vdW-DF-cx run on CoAgGa in P3m1, spins alternating (0001) planes finished: V/N = 14.2 Å^3/atom
PBE+D3(BJ) run on Mo2Se3Te in P3m1, +1.5% biaxial strain in the (0001) plane finished: V/N = 21.3 Å^3/atom
PET-MAD-S 1.6 (machine-learned potential) run on Ge₃Si₃N₈ in Pm, +0.8% biaxial strain in the (010) plane finished: V/N = 11.5 Å^3/atom
r2SCAN run on ScAuGe in P6₃mc, +3% biaxial strain in the (11-20) plane finished: V/N = 19.3 Å^3/atom; vs experiment: unstrained ScAuGe (P63mc): volume 18.34 Å³/atom (diffraction)
PBEsol run on Si₃CGe₂ in P3m1, -1% biaxial strain in the (10-10) plane finished: V/N = 17.1 Å^3/atom
GFN1-xTB (tight binding) run on Ga₂AlAs₃ in I4̄m2 finished: V/N = 23.2 Å^3/atom
PET-OMat-S (machine-learned potential) run on GaAl₂N₃ in P3m1, -0.75% biaxial strain in the (10-10) plane finished: V/N = 10.9 Å^3/atom
MACE-MPA-0 (machine-learned potential) run on Cs₂S in P6₃/mmc finished: V/N = 39.6 Å^3/atom; vs experiment: Cs2S (Pnma): volume 39.93 Å³/atom (diffraction)
SevenNet-l3i5 (machine-learned potential) run on LiSrGaP₂ in I4̄m2 finished: V/N = 20.2 Å^3/atom
revPBE run on fluorite-type SnO₂ in Fm3̄m finished: V/N = 11.8 Å^3/atom; vs experiment: SnO2 (P42/mnm): volume 11.97 Å³/atom (diffraction)
r2SCAN run on pyrochlore Sb₂Pb₂O₇ finished: V/N = 14.0 Å^3/atom; vs experiment: volume 12.78 Å³/atom (diffraction)
r2SCAN+D3(BJ) run on CdHgCl₄ in C2/m finished: V/N = 25.3 Å^3/atom
LDA run on Sc₂Ge₂S₅ in P3̄m1 finished: V/N = 19.4 Å^3/atom
PET-MAD-S 1.6 (machine-learned potential) run on CuGaS₂ in P3m1, -3% biaxial strain in the (0001) plane finished: V/N = 18.0 Å^3/atom; vs experiment: unstrained CuGaS2 (I-42d): volume 18.75 Å³/atom (diffraction)
LDA run on Pb₂Sn₂S₃Se in R3m finished: V/N = 24.4 Å^3/atom
PBEsol run on NiSiN₂ in P3m1 finished: V/N = 9.7 Å^3/atom
PET-MAD-S 1.6 (machine-learned potential) run on AlSb in F4̄3m, -2.4% uniaxial strain along [110] finished: V/N = 29.2 Å^3/atom; vs experiment: unstrained AlSb (F-43m): volume 28.86 Å³/atom (diffraction)
PET-OMat-S (machine-learned potential) run on MoPt₂Si₃ in Pmc2₁, -0.75% uniaxial strain along [001] finished: V/N = 14.9 Å^3/atom; vs experiment: unstrained MoPt2Si3 (Pmc21): volume 14.57 Å³/atom (293 K, diffraction)
PET-OMAD-S+D3(BJ) (machine-learned potential) run on Bi₄Te₂Se in R3̄m, -0.8% uniaxial strain along [1-100] finished: V/N = 30.4 Å^3/atom
SevenNet-l3i5 (machine-learned potential) run on LaMn₂Si₂ in I4/mmm finished: V/N = 17.1 Å^3/atom; vs experiment: volume 18.03 Å³/atom (diffraction)
Buckingham (force field) run on brookite TiO2 in Pbca finished: V/N = 10.6 Å^3/atom; vs experiment: volume 10.72 Å³/atom (diffraction)
PBE run on Cs₂Au₂Br₅Cl in Fmm2, -1.5% biaxial strain in the (001) plane finished: V/N = 35.8 Å^3/atom
SevenNet-0 (machine-learned potential) run on SnGe₃Si₂N₈ in Pm, -0.8% uniaxial strain along [010] finished: V/N = 12.6 Å^3/atom
PBE+rVV10L run on HfVSe4 in P4/mmm finished: V/N = 21.7 Å^3/atom
PET-OMat-S (machine-learned potential) run on CoB in Pnma, at 20 GPa finished: V/N = 7.3 Å^3/atom; vs experiment: CoB (Pnma) at ambient pressure: volume 7.86 Å³/atom (diffraction)
PBEsol run on Lu₂RhCoC₂ in Pmmm finished: V/N = 14.4 Å^3/atom
MACE-MPA-0 (machine-learned potential) run on In₃Ga₂ in C2/m (remark: doubtful) finished: V/N = 24.0 Å^3/atom
PET-OMat-S (machine-learned potential) run on TaNb₃As₂P₂ in Cm, +0.75% biaxial strain in the (010) plane finished: V/N = 17.1 Å^3/atom
MACE-MPA-0 (machine-learned potential) run on cubic SrSnO₃, at 4 GPa finished: V/N = 13.5 Å^3/atom; vs experiment: SrSnO3 (Pnma) at ambient pressure: volume 13.13 Å³/atom (diffraction)
PBE+U run on SrNi₂As₂O₈ in R3̄ finished: V/N = 12.6 Å^3/atom
PBEsol run on SiGe7 in P-43m finished: V/N = 22.6 Å^3/atom
PBEsol run on LiNbO₃ in R3̄c finished: V/N = 9.4 Å^3/atom; vs experiment: volume 10.29 Å³/atom (diffraction)